Simulation summary

Measurements on SnO2 (P42/mnm) find a volume of 11.97 Å³/atom (diffraction). When tin dioxide (SnO2) (I4/mmm) is calculated with r2SCAN, the atomic volume is 29.5 A^3/atom. When YInAl2N4 (P2/m) is calculated with PET-OMAD-S (machine-learned potential) (remark: without LO-TO splitting), the highest Γ-point phonon frequency is 650 cm⁻¹. When tetragonal potassium niobate is calculated with B3LYP, the calculated Eg is 3.25 eV. In the lab, SiO2 (P42/mnm) shows an optical gap of 8.75 eV (single crystal, 290 K, optical absorption threshold). We ran PBE+D2 on stishovite (SiO2) (P42/mnm) and found that its calculated Eg is 5.08 eV. When ordered MgS0.25Se0.75 (P-6m2) is calculated with PBEsol (remark: without LO-TO splitting), the highest Γ-point phonon frequency is 287 cm⁻¹. Measurements on unstrained InGaO3 (P63/mmc) find a volume of 11.42 Å³/atom (diffraction). When InGaO3 (R-3) (+1.2% (0001) biaxial strain) is calculated with PET-OMAD-S+D3(BJ) (machine-learned potential), the atomic volume is 11.2 A^3/atom. Experiment gives NiSi2 (Fm-3m) a density of 4.83 g/cm³ (cubic, 298 K) and a = 5.416 Å (cubic). When fluorite-type nickel disilicide is calculated with PBEsol, the ρ_calc is 4.870 g/cm³, the avg. NN distance rNN is 2.334 Å, the a is 5.391 Å and the avg. NN distance at the Ni site (8 neighbors) is 2.334 Å. We ran rev-vdW-DF2 on ordered W0.5Mo0.5SeTe (P-6m2) (+1.2% (0001) biaxial strain) and found that its lowest zone-center optical phonon frequency (negative if imaginary) is 24.72 cm⁻¹. Experiment gives unstrained BiSb3Te6 (alloy, R-3m) a band gap of 0.17 eV (FTIR absorption edge). We ran PBE+D3(BJ) on BiSb3Te6 (Cm) (+2.4% (100) biaxial strain) and found that its calculated Eg is 0.00 eV. We ran MS2 on delta-niobium nitride and found that its mean magnitude of the group velocity on the Fermi surface is 8.973 10⁵ m/s. We ran PBEsol on HfTaO4 (P4/mmm) and found that its lowest zone-center optical phonon frequency (negative if imaginary) is -103.8 cm⁻¹. When ordered Sc0.5Ga0.5N (R-3m) is calculated with LDA, the total (electronic + ionic) dielectric constant is 43.7. We ran LDA on Cd2MnTe3 (Cm) (uniaxial ε_[010] = +3%, ε⊥ = 0) and found that its magnetic moment is 0.00 μB/atom. When rutile WO2 (P42/mnm) is calculated with WC, the mean density of states in a window of roughly ±0.2 eV centred on EF is 0.287 states/eV per atom. In experiments on GaAs (P63mc), the highest zone-centre phonon is 267 cm⁻¹ (nanostructure, Raman scattering at room temperature). When wurtzite gallium arsenide (+2.4% axial strain in the [0001] direction) is calculated with PBEsol (remark: without LO-TO splitting), the highest Γ-point phonon frequency is 262 cm⁻¹. When barium chloride (BaCl2) (Pnma) is calculated with LDA, the conduction-band effective mass is 0.69 m₀. When YScSi2O7 (C2/m) (C2 order with 67% unlike pairs) is calculated with SevenNet-0 (machine-learned potential), the polycrystalline transverse sound velocity is 3.966 km s⁻¹ and the Debye temperature ΘD from the average sound velocity is 569.0 K. We ran MACE-MPA-0 (machine-learned potential) on Li6CoCl8 (Fm-3m) and found that its enthalpy of formation is -1.66 eV atom⁻¹. Experimentally, unstrained ZrO2 (tetragonal, P42/nmc) has a band gap of 5.8 eV. When ZrO2 (P42/nmc) (-2% uniaxial strain along [110]) is calculated with PBEsol, the calculated Eg is 3.99 eV. When HfMoN2 (P-6m2) (+2% (0001) biaxial strain) is calculated with r2SCAN, the mean density of states in a window of roughly ±0.2 eV centred on EF is 0.597 states/eV per atom, the strain energy is 12.86 meV/atom and the mean in-plane stress (negative in compression) is 9.624 GPa. When ordered In0.25Ga0.25Al0.5N (Pm) (+1.2% (010) biaxial strain) is calculated with PBEsol, the maximum distance from N to its first-shell neighbors is 2.170 Å and the perpendicular strain ε⊥ along the (010) normal is -0.779 %. When Co3PtNi8 (C2/m) is calculated with PBEsol, the ρ_calc is 10.71 g/cm³, the avg. NN distance rNN is 2.451 Å, the a is 8.628 Å, the unit-cell edge length b is 4.974 Å, the c is 6.078 Å and the β angle of the conventional unit cell is 90.11 °. We ran PBE on Mg3SnSe2Te2 (Pmmm) and found that its atomic volume is 26.2 A^3/atom. When dhcp Al (P63/mmc) (+2% biaxial strain in the (0001) plane) is calculated with CHGNet 0.3.0 (machine-learned potential) (remark: without LO-TO splitting), the highest Γ-point phonon frequency is 193 cm⁻¹. We ran r2SCAN on TaNbSe5 (P2/m) and found that its ρ_calc is 5.486 g/cm³, its avg. NN distance rNN is 2.459 Å, its a is 5.248 Å, its unit-cell edge length b is 9.920 Å, its c is 8.201 Å and its β angle of the conventional unit cell is 108.5 °. Measurements on BaTiS3 (P63/mmc) find a volume of 22.92 Å³/atom (diffraction). When barium titanium sulfide (BaTiS3) (P63/mmc) is calculated with PBEsol, the atomic volume is 21.8 A^3/atom. We ran PBE on SnSi2O6 (C222) (P = 7.5 GPa) (remark: doubtful) and found that its hole eff. mass (directional harmonic avg.) is 2.288 m₀. We ran PBE on YScGaN3 (P3m1) and found that its enthalpy of formation is -1.14 eV atom⁻¹. We ran SevenNet-l3i5 (machine-learned potential) on Cu2MnN2 (P-3m1) (remark: doubtful: it relaxed to a cell whose proportions differ from the given one's by over 8%) and found that its enthalpy of formation is 0.25 eV atom⁻¹. When LaGa3B4O12 (R32) is calculated with PBE, the calculated Eg is 4.27 eV. When Sn3SSeTe (P3m1) is calculated with PBEsol (remark: doubtful), the single-crystal elastic constant C44 is 50.81 GPa, the Poisson's ratio νH in the Hill approximation is 0.256, the longitudinal wave speed cL in a polycrystal is 3.955 km s⁻¹, the polycrystalline transverse sound velocity is 2.265 km s⁻¹ and the Debye temperature ΘD from the average sound velocity is 250.3 K. When FeCo3B4 (Pm) (+0.5% uniaxial strain along [001]) is calculated with PBE, the maximum distance from B to its first-shell neighbors is 1.830 Å and the mean ε_trans is -0.153 %.